{"formula": "zincblende cadmium(II) selenide", "sg": "F4̄3m", "experiment": "band gap = 1.71 eV (zinc blende)", "xc": "RPBE", "calculated VBM–CBM gap [eV]": 0.69}
{"formula": "AlNbO4", "sg": "P-4m2", "xc": "GW (G0W0 from PBE)", "calculated VBM–CBM gap [eV]": 3.47}
{"formula": "ScB₇N₈", "sg": "P6̄m2", "case": "fixed AlB₇N₈ cell", "xc": "HSE06+D3(BJ)", "calculated VBM–CBM gap [eV]": 0.00}
{"formula": "Ga₃P₂As", "sg": "Imm2", "xc": "HSE06@PBE", "calculated VBM–CBM gap [eV]": 1.85}
{"formula": "ordered Na₁.₅Li₁.₅Bi", "sg": "P3m1", "xc": "DFT-LDA", "remark": "doubtful: the gap is so narrow that the bands may be crossed or inverted", "calculated VBM–CBM gap [eV]": 0.08}
{"formula": "VOSe", "sg": "Cmmm", "case": "-3.6% uniaxial strain parallel to [100]", "xc": "GGA-PBE", "calculated VBM–CBM gap [eV]": 0.00}
{"formula": "AlB₇N₈", "sg": "Imm2", "xc": "PBE+D3(BJ)", "calculated VBM–CBM gap [eV]": 2.04}
{"formula": "WHfO₅", "sg": "I4mm", "xc": "GGA-PBE", "calculated VBM–CBM gap [eV]": 1.60}
{"formula": "NbTiSe₄", "sg": "Cmmm", "xc": "GGA-PBEsol", "calculated VBM–CBM gap [eV]": 0.00}
{"formula": "Janus SnSSe", "experiment": "SnSSe (alloy, P-3m1): band gap = 1.59 eV (nanostructure, diffuse reflectance)", "xc": "GW (G0W0 from PBE)", "calculated VBM–CBM gap [eV]": 1.39}
{"formula": "Ti3Ta3Al2C4", "sg": "P-3m1", "case": "+1.2% biaxial strain in the (0001) plane", "xc": "WC", "calculated VBM–CBM gap [eV]": 0.00}
{"formula": "WNbCN", "sg": "Pmma", "case": "biaxial ε∥ = -4.5%, (001) plane", "xc": "GGA-PBEsol", "calculated VBM–CBM gap [eV]": 0.00}
{"formula": "lutetium orthoaluminate (LuAlO₃)", "sg": "R3c", "xc": "mBJ", "calculated VBM–CBM gap [eV]": 7.27}
{"formula": "α-Sr3P2O8", "sg": "R-3m", "case": "+1.6% biaxial strain in the (0001) plane", "xc": "PBE0@PBE", "calculated VBM–CBM gap [eV]": 8.40}
{"formula": "MgGePAs", "sg": "R3m", "xc": "PW91", "calculated VBM–CBM gap [eV]": 0.00}
{"formula": "tin(II) oxide (SnO)", "sg": "Cmce", "case": "input geometry: Cmca, form 1", "experiment": "SnO (P4/nmm): band gap = 0.7 eV", "xc": "HSE03", "calculated VBM–CBM gap [eV]": 1.87}